Crystal, Symmetry, Case, Method, Result, lab value
IrPt3, Pm-3m, -, AM05, formation enthalpy 0.1 eV per atom, -
Pt2Au3, R-3m, -1% biaxial strain in the (0001) plane, r²SCAN, D(E) averaged from about 0.2 eV below to about 0.2 eV above EF 0.418 states/eV per atom; energy relative to the unstrained structure 3.015 meV/atom; mean in-plane stress (negative in compression) -3.018 GPa, -
BaCaIrAgN, Imma, -, r2SCAN+SOC, D(E) averaged from about 0.2 eV below to about 0.2 eV above EF 0.432 states/eV per atom, -
TaNiGe, P-6m2, -, MACE-MPA-0 (machine-learned potential), formation enthalpy -0.3 eV per atom, -
Pt4Cu, I4/mmm, -, r²SCAN, volume 15 Å³ per atom, -
In2AlGaSe4, I-42m, same cell size and shape as In2AlGaTe4, BEEF-vdW, calculated smallest valence-to-conduction band gap at the same k-point 0.560 eV, -
Cd2Zn3Se3Te2, R3m, under biaxial strain of +0.5% in the (11-20) plane, PET-OMat-S (machine-learned potential), lowest optical phonon frequency at Γ (imaginary shown as negative) 12.55 cm⁻¹, -
NbNiGa, F-43m, -, HSE06, Γ-point frequency of the computational cell's topmost phonon branch 271.8 cm⁻¹, -
lithium selenogallate, P-4m2, same cell size and shape as LiGaS2, PBE0, calculated smallest valence-to-conduction band gap at the same k-point 3.636 eV, "unstrained LiGaSe2 (Pna21): band gap = 3.13 eV (295 K, optical transmittance)"
Ga4As3Sb, I-42m, -, GFN1-xTB (tight binding), volume 25 Å³ per atom, -
TiVMoTe6, Cm, -, rVV10, calculated bandgap 0.0 eV, -
Cd4ZnSeTe4, R3m, -, r²SCAN, volume 33 Å³ per atom, -
Zr4GeSi, I422, "-4.5% biaxial strain in the (100) plane, other dimensions held", HISS, calculated bandgap 0.0 eV, -
In2SnBi2, C2/m, under biaxial strain of +1% in the (100) plane, HSE06, calculated bandgap 0.0 eV, -
Ru2Si, P-62m, -, HISS, D(E) averaged from about 0.2 eV below to about 0.2 eV above EF 0.195 states/eV per atom, -
La3LuAg4O4, I4mm, -, r²SCAN, formation enthalpy -2.1 eV per atom, -